First-principles data

Calculations on monoclinic ordered Ba0.5Sr0.5PbSe2 [P2/m] with HSE06 hybrid DFT yield a calculated smallest valence-to-conduction band gap at the same k-point of 2.136 eV and a hole effective mass (harmonic mean over directions) of 0.359 m0. With HSE06 hybrid DFT, we obtain for Si6CSn4Ge [P1] (-1.5% biaxial strain in the (010) plane) a calculated smallest valence-to-conduction band gap at the same k-point of 0.327 eV. Calculations on SrBPO5 [P3221] (on the lattice of BaBPO5) with HSE06 hybrid DFT yield a calculated smallest valence-to-conduction band gap at the same k-point of 6.924 eV and a median of the optical transition energies of 14.77 eV. With GGA-PBEsol, we obtain for rhombohedral Al3In4As4P3 [R3m] (1.5 GPa) a calculated smallest valence-to-conduction band gap at the same k-point of 0.525 eV. Calculations on orthorhombic ordered In0.75Ga0.25As [Amm2] with r2SCAN50 yield a calculated smallest valence-to-conduction band gap at the same k-point of 2.981 eV. Measurements on In0.75Ga0.25As (alloy, F-43m) find a band gap of 0.57 eV (13 K, photoluminescence). With evGW@r2SCAN, we obtain for monoclinic ordered GeSb2Se0.5Te3.5 [Pm] (remark: doubtful) a calculated smallest valence-to-conduction band gap at the same k-point of 0.417 eV. With HSE06 hybrid DFT, we obtain for tetragonal Nb9AsO25 [P4/n] (+3% strain along [110], no Poisson relaxation) a calculated smallest valence-to-conduction band gap at the same k-point of 3.804 eV, a hole effective mass (harmonic mean over directions) of 3.464 m0, a strain energy of 10.44 meV/atom and a σ_uniaxial (tensile > 0) of 7.712 GPa. With SG4, we obtain for chalcopyrite ZnSnP2 [I-42d] a calculated smallest valence-to-conduction band gap at the same k-point of 0.885 eV. Measurements on it find a band gap of 1.45 eV (298 K). Calculations on orthorhombic CS2 (carbon bisulfide) [Pnma] with r2SCAN+rVV10 yield a calculated smallest valence-to-conduction band gap at the same k-point of 3.601 eV. With WC, we obtain for rhombohedral Al7Sb5As2 [R3m] ((0001)-plane biaxial strain: +1%) a calculated smallest valence-to-conduction band gap at the same k-point of 0.477 eV. Calculations on orthorhombic ScHSSe [Cmc21] ((010)-plane biaxial strain: +1%) with HSEsol yield a calculated smallest valence-to-conduction band gap at the same k-point of 2.478 eV and a median of the optical transition energies of 6.000 eV. Calculations on orthorhombic ordered CdS0.25Se0.75 [Pmm2] with GW (G0W0@PBE) yield a calculated smallest valence-to-conduction band gap at the same k-point of 1.293 eV. With HSE06 hybrid DFT, we obtain for cesium sodium scandium chloride double perovskite [Fm-3m] ((001)-plane biaxial strain: +1%) a calculated smallest valence-to-conduction band gap at the same k-point of 5.553 eV, a strain energy of 0.736 meV/atom and a mean in-plane stress σ∥ (positive = tensile) of 0.379 GPa. Calculations on Ag4WO5 [I4/m] with HSE06 hybrid DFT yield a calculated smallest valence-to-conduction band gap at the same k-point of 0.814 eV. With HSE06 hybrid DFT, we obtain for triclinic PdS2Br6 [P-1] (8 GPa) a calculated smallest valence-to-conduction band gap at the same k-point of 1.673 eV. With vdW-DF-C09, we obtain for cubic CoCaNaH6 [F-43m] (same cell size and shape as NaSrCoH6) a calculated smallest valence-to-conduction band gap at the same k-point of 1.784 eV.